[r2SCAN] CsCl-type ruthenium aluminide, 3 GPa: atomic volume = 13.1 Å³ per atom; vs observed: RuAl (Pm-3m) at ambient pressure: volume 13.39 Å³/atom (diffraction)
[r2SCAN] MnMg2O4 (space group Pbam): maximum site-projected spin moment = 2.940 μB
[PET-OMAD-S (machine-learned potential)] GeSiC2 (space group R3m), (11-20) biaxial strain, ε = +1%: atomic volume = 11.3 Å³ per atom
[PBEsol+D3(BJ)] rutile SnO2 (space group P42/mnm), at 8 GPa: conduction-band effective mass = 0.19 m₀; vs observed: SnO2 (P42/mnm) at ambient pressure: electron mass 0.3 m_e (density-of-states)
[optB88-vdW] InScN2 (space group R-3m): atomic volume = 12.2 Å³ per atom
[PBEsol] NiCo2FeB4 (space group Pm), -1% axial strain in the [010] direction: largest Co–ligand distance in the first coordination shell = 2.137 Å, average lateral strain = 0.355 %
[PBEsol] Ni4SiGe3 (space group Pm), (100) biaxial strain, ε = -0.8%: unit-cell edge length a = 5.301 Å, b = 3.405 Å, c-axis lattice parameter = 5.629 Å, ρ = 7.856 g/cm³, mean nearest-neighbour distance = 2.307 Å, shortest Si nearest-neighbour distance = 2.257 Å
[PET-OMat-S (machine-learned potential)] Al9CdCoMo (space group P-6m2): Voigt–Reuss–Hill shear modulus = 18.33 GPa, modulus of elasticity (Hill average) = 50.22 GPa, single-crystal elastic constant C11 = 131.5 GPa, single-crystal elastic constant C12 = 75.10 GPa, single-crystal elastic constant C13 = 60.63 GPa, single-crystal elastic constant C33 = 51.94 GPa
[PBEsol] simple cubic bismuth (remark: doubtful: it includes the strain energy of another functional's geometry): E − E(R-3m) = 32.83 meV per atom
[HSE06@PBE] MoSSe, sheet, +0.8% uniaxial strain in its plane, at right angles to a shortest lattice vector (remark: doubtful): E_vac − E_CBM = 3.90 eV
[vdW-DF-cx] tetragonal SRO (space group I4/mcm), (001) biaxial strain, ε = -1.2%: near-Fermi-level density of states (DOS, window half-width ≈ 0.2 eV) = 0.590 states/eV per atom, spin polarization ratio near the Fermi energy = -15.46 %, maximum site-projected spin moment = 1.038 μB; vs observed: unstrained SrRuO3 (Pnma): ordered moment 1.4 μB (for Ru, neutron powder diffraction)
[PBE] barium tritelluride (space group P-421m), +2.4% axial strain in the [100] direction: E_strain = 1.510 meV per atom, tension-positive uniaxial stress = 0.554 GPa
[LDA] PdPtSi2 (space group Pmc21): unit-cell edge length a = 3.546 Å, b = 5.946 Å, c-axis lattice parameter = 5.521 Å, ρ = 10.20 g/cm³, mean nearest-neighbour distance = 2.413 Å
[revPBE] aluminum oxide (space group R3m), -1.5% axial strain in the [11-20] direction: theoretical E_g = 4.19 eV; vs observed: unstrained Al2O3 (R-3c): band gap 8.8 eV
[PBE] BiRu2AlO6 (space group R3): atomic volume = 11.6 Å³ per atom
[PBEsol] VTaO5 (space group Pm), 1.5 GPa: atomic volume = 12.1 Å³ per atom; vs observed: VTaO5 (Pnma) at ambient pressure: volume 16.19 Å³/atom (diffraction)
[MACE-MPA-0 (machine-learned potential)] Ba2Sc4ZrNbO12 (space group Pm): atomic volume = 13.0 Å³ per atom
[LDA (VWN)] Mo5HfN6 (space group P-6m2): near-Fermi-level density of states (DOS, window half-width ≈ 0.4 eV) = 0.619 states/eV per atom
[PBEsol] Mg4CaSrSb4 (space group P2/m) (remark: doubtful): unit-cell edge length a = 7.605 Å
[PET-OMAD-S (machine-learned potential)] SnCuInAg (space group Pm) (remark: without LO-TO splitting): highest Γ-point phonon frequency = 197 cm⁻¹
[MACE-MPA-0 (machine-learned potential)] InAlN2 (space group P4/mmm): Voigt–Reuss–Hill shear modulus = 124.9 GPa, modulus of elasticity (Hill average) = 314.5 GPa, single-crystal elastic constant C11 = 395.7 GPa, single-crystal elastic constant C12 = 86.54 GPa, single-crystal elastic constant C13 = 159.1 GPa, single-crystal elastic constant C33 = 357.6 GPa
[LDA] SnCuIn (space group I4/mmm), lattice fixed to that of AgCuSn: near-Fermi-level density of states (DOS, window half-width ≈ 0.2 eV) = 0.340 states/eV per atom
[PBE+U+D3(BJ)] CuSnF6 (space group R-3): near-Fermi-level density of states (DOS, window half-width ≈ 0.2 eV) = 0.495 states/eV per atom, spin polarization ratio near the Fermi energy = -100 %, maximum site-projected spin moment = 0.796 μB
[PET-OMAD-S (machine-learned potential)] TiS (space group P63/mmc), +0.75% biaxial strain in the (0001) plane: E_strain = 0.996 meV per atom, avg. in-plane stress (+ = tension) = 1.457 GPa
[PBE] HfS2, sheet: E_vac − E_CBM = 5.33 eV
[PBEsol] Al6NbTa2 (space group C222): atomic volume = 16.5 Å³ per atom
[SevenNet-0 (machine-learned potential)] Ga2InYO6 (space group R32) (remark: without LO-TO splitting): highest Γ-point phonon frequency = 634 cm⁻¹
[GW (G₀W₀@PBE)] MgGa2SiO6 (space group P-6m2), at 4.5 GPa: theoretical minimum vertical band gap = 2.488 eV
[PBEsol] ZnSe (space group R3m): ρ = 5.361 g/cm³, mean nearest-neighbour distance = 2.439 Å, unit-cell edge length a = 3.981 Å, c-axis lattice parameter = 48.87 Å, ⟨d_NN⟩ (Se site, 4-fold coordination) = 2.440 Å; vs observed: ZnSe (F-43m): density 5.26 g/cm³ (300 K)
[PBEsol] Cu2InAlO4 (space group P-3m1) (remark: doubtful): harmonic mean of the directional hole effective masses = 3.166 m₀
[GW (G₀W₀@PBEsol)] WMoS2Te2 (space group Cm), -0.75% biaxial strain in the (100) plane: theoretical E_g = 1.25 eV
[SevenNet-0 (machine-learned potential)] Ge2SiN4 (space group P21/m), (001) biaxial strain, ε = -3%: atomic volume = 11.5 Å³ per atom